Simulation summary

Compound; Space group; Case; observed; Theory; Remark; Computed band gap [eV]
Cu2CdGeS2Te2; Fmm2; +0.75% uniaxial strain along [001]; -; Hartree-Fock; -; 6.80
HgAsP; C2; -1.2% uniaxial strain along [010]; -; DFT-PBEsol; -; 0.00
rhombohedral NiPbH6 (nickel lead hydride); No. 166; +1.2% biaxial strain in the (10-10) plane; -; TPSSh; -; 3.04
tetragonal intermetallic PdIn5; No. 123; +1.5% uniaxial strain along [110], other dimensions held; -; DFT-r2SCAN; -; 0.00
monoclinic ZrTaSnS6 (zirconium tantalum tin sulfide); No. 8; -1% biaxial strain in the (001) plane; -; rev-vdW-DF2; -; 0.00
tetragonal CsLaSi2O6; No. 123; -; -; HSEsol; -; 2.97
wurtzite cadmium selenide; No. 186; +2.25% shear strain between [11-20] and [0001]; unstrained CdSe (hexagonal, P63mc): band gap = 1.74 eV; PBEsol+D3(BJ); -; 0.76
Ba2Ag4InSi3; P-4m2; -; -; LAK; -; 0.00
CuAg2Se; C2/m; -; -; DFT-r2SCAN; -; 0.00
tetragonal Ga2AlAs3 (gallium aluminum arsenide); No. 119; +2.4% biaxial strain in the (001) plane; -; GW (G0W0 from PBE); -; 1.31
monoclinic ordered Mg0.5Zn0.5TeO4; No. 3; -; -; GW (G0W0 from PBE); -; 3.07
C22H4F8O2; P-1; at 6 GPa; -; r2SCAN+D3(BJ); -; 1.42
tetragonal ordered Mg0.4Cd0.2Zn0.4Se; No. 119; +3.6% uniaxial strain along [100]; -; DFT-HSE06; -; 2.45
CaO (calcium oxide); -; -3.6% biaxial strain in the (110) plane, other dimensions held; unstrained CaO (Fm-3m): band gap = 6.9 eV (direct, optical); HLE17; -; 4.43
monoclinic intermetallic Cu3AgZn; No. 15; -; -; DFT-HSE06; -; 0.00
tetragonal intermetallic Mg2ScHg; No. 139; -; -; r2SCAN+rVV10; -; 0.00
tetragonal SbOBr (antimony oxybromide); No. 129; -; -; OFR2; -; 1.60
hexagonal CsVCl3 (cesium vanadium trichloride); No. 194; +1% biaxial strain in the (0001) plane; -; DFT-HSE06; doubtful: the run may have ended in a false, metastable or unconverged electronic or spin state; 0.00
monoclinic C12H20CoN2O12; No. 12; -; -; DFT-HSE06; -; 3.23
monoclinic C6H6IP; No. 11; -; -; DFT (LDA); -; 2.67
HP1-silicon disulfide; -; -1.2% uniaxial strain along [001]; -; HSE06+D3; -; 4.31
Pt2Al3; P63/mmc; at 9 GPa; -; M06-SX; -; 0.00
tetragonal intermetallic Cr2Mn3Al; No. 123; at 2.5 GPa; -; DFT-PBEsol; -; 0.00
monoclinic Ge3Si4C3; No. 8; +1.5% biaxial strain in the (100) plane; -; DFT-HSE06; -; 0.00
CaPdCl6; R-3m; -; -; HSE06+D3; -; 2.27
orthorhombic intermetallic Mn2Ni4PtPd; No. 47; +1.5% biaxial strain in the (001) plane; -; DFT-HSE06; -; 0.00
monoclinic Zn2HgSe2Te; No. 8; -; -; CAM-B3LYP; -; 3.60
scheelite-type barium molybdate; -; -; band gap = 4.43 eV (Urbach fit of absorption edge); evGW0@r2SCAN; -; 6.96
orthorhombic CaVCrB6 (calcium vanadium chromium boride); No. 44; -1.6% biaxial strain in the (001) plane; -; HSE12s; -; 0.00
trigonal SnSi5Ge6; No. 156; -; -; sX-LDA; -; 0.00
C14H12Cl6Si2; P-1; at 1.5 GPa; -; PBEsol+D3(BJ); -; 4.03
tetragonal Rb3OsS4 (rubidium osmium sulfide); No. 139; -; -; DFT-HSE06; doubtful; 0.26